First-principles data

formula & space group & case & functional & remark & result & experimental value \\
\hline
HfZrSi2 & Pmc21 & +3.6% shear strain between [001] and [010] & GGA-PBE & - & average nearest-neighbor distance 2.593 angstrom; shortest Zr–neighbor distance in the first coordination shell 2.707 angstrom; maximum first-shell bond length around zirconium 2.963 angstrom & - \\
C15 ZrW$_2$ & - & (001) plane strained biaxially by -3.6% & MACE-MPA-0 (machine-learned potential) & - & E$_{strain}$ 49.45 meV per atom; mean in-plane stress σ$_∥$ (positive = tensile) -11.92 GPa & - \\
PtSSe & - & sheet & GGA-PBEsol & - & conduction band minimum below the vacuum level 4.43 eV & - \\
Fe$_5$Co$_2$PtNi$_2$ & P4mm & - & r²SCAN & - & volume 12.0 Å³ per atom & - \\
TiP$_2$S$_6$ & Fdd2 & - & LDA & doubtful: it includes the strain energy of another functional's geometry & E$_f$ -0.66 eV atom⁻¹ & - \\
AlSb & F$\bar{4}$3m & - & GGA-PBE & - & polycrystalline Poisson's ratio ν (Hill average) 0.255; calculated Vickers hardness (empirical relation) 4.388 GPa; polycrystalline longitudinal elastic wave velocity v$_l$ 4.640 km/s; transverse acoustic velocity v$_T$ in polycrystalline form 2.661 km/s; θ$_D$ from the mean sound velocity 282.9 K & Poisson's ratio = 0.268 (isotropic average of measured elastic constants), Knoop hardness = 4 GPa, longitudinal speed of sound = 4.91 km/s, transverse speed of sound = 2.84 km/s, Debye temperature = 292 K (referred to 0 K) \\
CoNi$_2$Si$_6$ & I4/mmm & 6 GPa & GGA-PBE & - & density of states N(E) averaged over approximately E$_F$ ± 0.2 eV 0.135 states/eV per atom & - \\
Sc$_2$TlBi$_3$ & P$\bar{6}$m2 & - & PET-OMat-S (machine-learned potential) & without LO-TO splitting & highest optical phonon frequency at Γ 186 cm-1 & - \\
In$_2$Al$_5$P$_7$ & I$\bar{4}$m2 & - & PBE+D3 & - & m$_h$* (harmonic average over directions) 0.327 m_e & - \\
CuAl2 & I4/mmm & -1.2% biaxial strain in the (001) plane & MACE-MPA-0 (machine-learned potential) & - & E$_{strain}$ 2.060 meV per atom; mean in-plane stress σ$_∥$ (positive = tensile) -1.922 GPa & - \\
GeSiC$_2$ & P3m1 & - & PET-OMat-S+D3(BJ) (machine-learned potential) & - & volume 11.1 Å³ per atom & - \\
WReS$_4$ & Cm & - & PBE+D3(BJ) & - & calculated bandgap energy 0.00 eV & - \\
HfZrWSe$_6$ & P3m1 & - & PET-MAD-S 1.6 (machine-learned potential) & doubtful: it includes the strain energy of another functional's geometry & E$_f$ -1.09 eV atom⁻¹ & - \\
Cr2Tl & I4/mmm & +0.5% uniaxial strain along [001] & LDA & - & density of states N(E) averaged over approximately E$_F$ ± 0.2 eV 0.915 states/eV per atom; average band velocity magnitude at E$_F$ 3.087 10⁵ m/s & - \\
Hg2AsI & R3m & +1.6% biaxial strain in the (0001) plane & GGA-PBE & - & volume 37.8 Å³ per atom & - \\
HfMn$_4$P$_2$ & Pmn2$_1$ & - & GGA-PBE & - & volume 12.2 Å³ per atom & - \\
CuGaBr$_4$ & C2/m & ε_[010] = +1%, uniaxial & PBE+D3(BJ) & - & volume 24.8 Å³ per atom & - \\
Ru$_2$Cl$_3$I$_3$ & Amm2 & - & GGA-PBE & - & density of states N(E) averaged over approximately E$_F$ ± 0.2 eV 0.695 states/eV per atom & - \\
Ti$_3$Hg & Pm$\bar{3}$m & - & GGA-PBEsol & - & volume 17.0 Å³ per atom & volume = 18.07 Å³/atom (diffraction) \\
NiAs-type BaO & P63/mmc & +0.5% biaxial strain in the (0001) plane & PBE0+SOC & - & calculated smallest valence-to-conduction band gap at the same k-point 4.555 eV & unstrained BaO (NaCl type, Fm-3m): smallest direct gap = 3.98 eV (single crystal, 2 K, direct gap at X point) \\
In$_2$PAs & Pmn2$_1$ & ε_[100] = +1%, uniaxial & GGA-PBE & - & maximum first-shell bond length around indium 2.669 angstrom; mean transverse normal strain -0.297 % & - \\
HfTi$_3$Si$_8$ & Imm2 & - & MACE-MPA-0 (machine-learned potential) & without LO-TO splitting & highest optical phonon frequency at Γ 413 cm-1 & - \\
alpha-Si$_3$N$_4$ & - & - & GGA-PBE & - & lattice parameter along the a axis 7.809 angstrom; unit-cell edge length c 5.660 angstrom; crystal density 3.117 g cm⁻³; average nearest-neighbor distance 1.739 angstrom; shortest N–neighbor distance in the first coordination shell 1.733 angstrom; maximum first-shell bond length around nitrogen 1.761 angstrom & a = 7.759, c = 5.613 Å (α), density = 3.2 g/cm³ (α, ceramic, hot pressed) \\
CdMnSe$_2$ & P3m1 & - & GGA-PBE & not the ground state & lowest zone-centre optic mode frequency (negative when imaginary) 42.80 cm-1 & - \\